| Formula | Space group | Case | Functional | Result | expt. |
|---|---|---|---|---|---|
| NbGe2 | Fddd | - | r²SCAN | calculated density 8.076 g cm⁻³; average nearest-neighbour interatomic distance 2.622 Å; length of lattice vector a 4.995 Å; lattice constant b 8.834 Å; unit cell dimension c 8.877 Å; average nearest-neighbor distance at the 10-coordinate Nb site 2.821 Å | NbGe2 (CrSi2 type, P6222): density 8.2 g/cm³ (x-ray density) |
| Br4 Cl1 Ga2 I1 | Cm, #8 | - | HSE06+D3 | calculated density 4.386 g cm⁻³; average nearest-neighbour interatomic distance 2.509 Å; length of lattice vector a 6.480 Å; lattice constant b 11.22 Å; unit cell dimension c 6.840 Å; interaxial angle β in the conventional cell 108.9 deg | - |
| In1 Zn2 | I4/mmm, #139 | - | r²SCAN | calculated density 7.455 g cm⁻³; average nearest-neighbour interatomic distance 2.770 Å; length of lattice vector a 2.980 Å; unit cell dimension c 12.32 Å; average nearest-neighbor distance at the 12-coordinate Zn site 2.913 Å | - |
| Pd3 Rh1 | I4/mmm, #139 | - | r²SCAN | calculated density 11.87 g cm⁻³; average nearest-neighbour interatomic distance 2.738 Å; length of lattice vector a 3.873 Å; unit cell dimension c 7.874 Å; average nearest-neighbor distance at the 12-coordinate Pd site 2.754 Å | - |
| Bi1 Cu1 In1 | P6$_{3}$mc, #186 | - | r²SCAN | calculated density 8.986 g cm⁻³; average nearest-neighbour interatomic distance 2.748 Å; length of lattice vector a 4.429 Å; unit cell dimension c 8.429 Å; average nearest-neighbor distance at the 7-coordinate Cu site 2.801 Å | - |
| Ca1 Ga1 Lu1 Si1 | Amm2, #38 | - | r²SCAN | calculated density 5.729 g cm⁻³; average nearest-neighbour interatomic distance 2.760 Å; length of lattice vector a 3.946 Å; lattice constant b 4.303 Å; unit cell dimension c 10.68 Å; average nearest-neighbor distance at the 7-coordinate Lu site 3.035 Å | - |
| HfSiSe | P4/nmm | - | PBEsol | calculated density 8.995 g cm⁻³; average nearest-neighbour interatomic distance 2.659 Å; length of lattice vector a 3.574 Å; unit cell dimension c 8.254 Å; average nearest-neighbor distance at the 8-coordinate Si site 2.647 Å | density 8.65 g/cm³ (tetragonal, X-ray density), a = 3.63, c = 8.32 Å |
| Nb4 W5 | C2/m, #12 | - | r²SCAN | calculated density 14.26 g cm⁻³; average nearest-neighbour interatomic distance 2.762 Å; length of lattice vector a 10.20 Å; lattice constant b 3.212 Å; unit cell dimension c 9.683 Å; interaxial angle β in the conventional cell 108.6 deg | - |
| Ba2OsH6 | Fm-3m | - | HSE06 | calculated density 6.025 g cm⁻³; average nearest-neighbour interatomic distance 1.982 Å; length of lattice vector a 8.037 Å; average nearest-neighbor distance at the 6-coordinate Os site 1.732 Å | - |
| XeBr2 | I4/mmm | - | HSE06+D3 | calculated density 2.981 g cm⁻³; average nearest-neighbour interatomic distance 2.720 Å; length of lattice vector a 5.854 Å; unit cell dimension c 9.466 Å; mean first-shell distance at the Br site 2.286 Å | - |
| Li1 Mg1 O3 Tl1 | Imm2, #44 | - | r²SCAN | calculated density 7.062 g cm⁻³; average nearest-neighbour interatomic distance 2.095 Å; length of lattice vector a 3.185 Å; lattice constant b 4.263 Å; unit cell dimension c 9.824 Å; average nearest-neighbor distance at the 6-coordinate Tl site 2.280 Å | - |
| Hf1 Li1 N1 O1 | P$\bar{6}$m2, #187 | - | r²SCAN | calculated density 7.600 g cm⁻³; average nearest-neighbour interatomic distance 2.083 Å; length of lattice vector a 3.607 Å; unit cell dimension c 4.177 Å; average nearest-neighbor distance at the 5-coordinate Hf site 2.085 Å | - |
| HfZr2C | Cmmm | - | r²SCAN | calculated density 8.267 g cm⁻³; average nearest-neighbour interatomic distance 2.270 Å; length of lattice vector a 4.628 Å; lattice constant b 9.824 Å; unit cell dimension c 3.296 Å; average nearest-neighbor distance at the 2-coordinate Zr site 2.255 Å | - |
| Al1 Ga2 In1 P3 Sb1 | Cm, #8 | - | HSE06 | calculated density 4.347 g cm⁻³; average nearest-neighbour interatomic distance 2.448 Å; length of lattice vector a 8.104 Å; lattice constant b 8.126 Å; unit cell dimension c 5.753 Å; interaxial angle β in the conventional cell 90.31 deg | - |
| Ge1 Li1 P2 | I$\bar{4}$2d, #122 | - | r²SCAN | calculated density 2.838 g cm⁻³; average nearest-neighbour interatomic distance 2.358 Å; length of lattice vector a 5.822 Å; unit cell dimension c 9.773 Å; average nearest-neighbor distance at the 4-coordinate Li site 2.471 Å | - |
| Au1 Cl3 Rb4 | Pm$\bar{3}$m, #221 | - | HSE06 | calculated density 3.439 g cm⁻³; average nearest-neighbour interatomic distance 3.389 Å; length of lattice vector a 6.779 Å; average nearest-neighbor distance at the 6-coordinate Rb site 3.389 Å | - |
| LaW2Si2C | P4/mmm | - | r²SCAN | calculated density 9.715 g cm⁻³; average nearest-neighbour interatomic distance 2.335 Å; length of lattice vector a 4.229 Å; unit cell dimension c 5.493 Å; average nearest-neighbor distance at the 2-coordinate W site 2.115 Å | - |
| Cd6Te5Se | P31m | - | HSE06 | calculated density 5.625 g cm⁻³; average nearest-neighbour interatomic distance 2.768 Å; length of lattice vector a 7.945 Å; unit cell dimension c 7.513 Å; average distance d$_{avg}$ from Te to the 4 nearest atoms 2.839 Å | - |
| As3 In5 P1 Sb1 | R3m, #160 | - | r²SCAN | calculated density 5.405 g cm⁻³; average nearest-neighbour interatomic distance 2.638 Å; length of lattice vector a 4.354 Å; unit cell dimension c 53.42 Å; average nearest-neighbor distance at the 4-coordinate In site 2.670 Å | - |
| half-Heusler TiIrSb | F-43m | - | r²SCAN | calculated density 10.39 g cm⁻³; average nearest-neighbour interatomic distance 2.658 Å; length of lattice vector a 6.139 Å; average nearest-neighbor distance at the 4-coordinate Sb site 2.658 Å | - |
| Ag1 Lu1 O2 Y1 | I4mm, #107 | - | r²SCAN | calculated density 7.649 g cm⁻³; average nearest-neighbour interatomic distance 2.416 Å; average distance d$_{avg}$ from Y to the 4 nearest atoms 2.227 Å; average distance d$_{avg}$ from Lu to the 4 nearest atoms 2.188 Å | - |
| cubic diamond (carbon) | - | under biaxial strain of +3% in the (110) plane | r²SCAN | calculated density 3.343 g cm⁻³; average nearest-neighbour interatomic distance 1.554 Å; shortest bond length from C to its first coordination sphere 1.554 Å; maximum distance from C to its first-shell neighbors 1.588 Å; lattice strain perpendicular to the (110) planes -0.306 % | unstrained C (cubic, Fd-3m): density 3.512 g/cm³ (298 K) |
| Ag1 I6 Li1 Pb2 | R3, #146 | - | r²SCAN | calculated density 5.606 g cm⁻³; average nearest-neighbour interatomic distance 3.048 Å; length of lattice vector a 7.867 Å; unit cell dimension c 21.40 Å; average nearest-neighbor distance at the 4-coordinate I site 3.156 Å | - |
| Li2 Na1 O6 Ta3 | Cm, #8 | - | r²SCAN | calculated density 9.244 g cm⁻³; average nearest-neighbour interatomic distance 2.126 Å; length of lattice vector a 5.032 Å; lattice constant b 8.716 Å; unit cell dimension c 5.783 Å; interaxial angle β in the conventional cell 106.8 deg | - |
| K1 Na1 O4 Os1 | I$\bar{4}$, #82 | - | HSE06 | calculated density 3.741 g cm⁻³; average nearest-neighbour interatomic distance 1.997 Å; length of lattice vector a 6.080 Å; unit cell dimension c 7.596 Å; average nearest-neighbor distance at the 8-coordinate K site 2.987 Å | - |
| Ge1 O3 Sn1 | R3, #146 | - | r2SCAN+rVV10 | calculated density 5.320 g cm⁻³; average nearest-neighbour interatomic distance 1.946 Å; length of lattice vector a 5.079 Å; unit cell dimension c 20.06 Å; average distance d$_{avg}$ from Sn to the 3 nearest atoms 2.096 Å; average distance d$_{avg}$ from Ge to the 3 nearest atoms 1.918 Å | - |
| Al1 Ir2 Mo1 | P4/mmm, #123 | - | r²SCAN | calculated density 14.95 g cm⁻³; average nearest-neighbour interatomic distance 2.623 Å; length of lattice vector a 2.838 Å; unit cell dimension c 6.996 Å; average nearest-neighbor distance at the 12-coordinate Ir site 2.722 Å | - |
| Ga1 Mg2 Sn1 | I4/mmm, #139 | - | r²SCAN | calculated density 4.676 g cm⁻³; average nearest-neighbour interatomic distance 3.065 Å; length of lattice vector a 4.494 Å; unit cell dimension c 8.338 Å; average nearest-neighbor distance at the 12-coordinate Ga site 3.102 Å | - |
| Mo2 Re1 S3 Se2 Te1 | Cm, #8 | - | r2SCAN+D3(BJ) | calculated density 6.997 g cm⁻³; average nearest-neighbour interatomic distance 2.448 Å; length of lattice vector a 16.90 Å; lattice constant b 3.305 Å; unit cell dimension c 6.727 Å; interaxial angle β in the conventional cell 106.3 deg | - |
| Au1 Co1 Te2 | P6$_{3}$/mmc, #194 | - | r²SCAN | calculated density 8.672 g cm⁻³; average nearest-neighbour interatomic distance 2.564 Å; length of lattice vector a 3.811 Å; unit cell dimension c 15.56 Å; average nearest-neighbor distance at the 4-coordinate Te site 2.564 Å | - |
| Hg3ZnSe4 | R3m | - | r²SCAN | calculated density 7.350 g cm⁻³; average nearest-neighbour interatomic distance 2.588 Å; length of lattice vector a 4.269 Å; unit cell dimension c 42.21 Å; average nearest-neighbor distance at the 4-coordinate Se site 2.625 Å | - |
| Pd3 Zr1 | I4/mmm, #139 | - | r²SCAN | calculated density 10.58 g cm⁻³; average nearest-neighbour interatomic distance 2.826 Å; length of lattice vector a 3.996 Å; unit cell dimension c 8.072 Å; average nearest-neighbor distance at the 12-coordinate Zr site 2.835 Å | - |